DFT results

compound & space group & system & theory & cell volume per atom [Å3/atom] & lab value \\
\hline
C40 NbSi2 & P6422 & - & DFT-r2SCAN & 14.6 & volume 14.60 Å³/atom (diffraction) \\
monoclinic LiO8 & Cm, no. 8 & under 1.5 GPa pressure & DFT-PBEsol & 10.0 & - \\